First-principles data

* La2Pt2CuAuZn4 [P-4m2, #115]: GGA-PBEsol volume 18.9 Å³/atom
* PtCu2Al [P4/mmm, #123]: EAM (force field) (remark: doubtful: it relaxed to a cell whose proportions differ from the given one's by over 8%) volume 13.2 Å³/atom
* C13H6F4O4S [P212121]: rVV10 volume 10.6 Å³/atom; vs lab value: volume 10.89 Å³/atom (120 K, diffraction)
* CrMnAl2 [P4/mmm]: GGA-PBEsol volume 12.9 Å³/atom
* Cu2CdGeSe2Te2 [Fmm2]: r²SCAN volume 25.8 Å³/atom
* AuAl [P2_1/m, #11], ε_[001] = +1%, uniaxial: GGA-PBEsol volume 16.9 Å³/atom
* Ca3Mn2FeO9 [P3m1]: r²SCAN volume 10.5 Å³/atom
* PbZnSe2 [I-42d]: WC volume 25.9 Å³/atom
* C (carbon) [R-3m, #166], ε_[0001] = -1%, uniaxial: rVV10 volume 9.0 Å³/atom; vs lab value: unstrained C (Fd-3m): volume 5.67 Å³/atom (293 K, diffraction)
* MnPt9Au2 [P4/mmm]: revTPSS volume 15.2 Å³/atom
* Y2Co5As2 [P4/mmm, #123]: LDA volume 14.1 Å³/atom
* Pb3Sn2SSe4 [R3m]: GGA-PBEsol volume 27.0 Å³/atom